When monoclinic C4N2Cl8 (No. 12) is calculated with r2SCAN+D4, the formation energy is 0.07 eV/atom.

We ran r2SCAN+rVV10 on monoclinic vanadium(IV) fluoride (No. 14) and found that its largest atomic moment is 0.74 μB, its magnetisation is 0.00 T and its lead of parallel spins over the best other order is -7 meV per magnetic atom.

When CsVI3 (P63/mmc) is calculated with r2SCAN+rVV10, the density is 4.93 g/cm³, the energy above competing phases is -31 meV/atom and the cohesive energy is 3.28 eV/atom.

When Li5Cr2H13 (C2/m) is calculated with r2SCAN, the net magnetic moment is 0.00 μB/atom.

We ran rev-vdW-DF2 on rhombohedral Bi2CaTe2S2 (No. 166) and found that its volume is 29.7 Å³/atom.

When rhombohedral PbTl3SBr3 (No. 160) is calculated with optB88-vdW, the net magnetic moment is 0.00 μB/atom.

When RbCaH3 (Pm-3m) is calculated with PBE, the volume is 18.7 Å³/atom. As measured, RbCaH3 (Pm-3m) has a volume of 18.80 Å³/atom (diffraction).

When orthorhombic Al2InSb3 (No. 44) is calculated with r2SCAN+rVV10, the net magnetic moment is 0.00 μB/atom.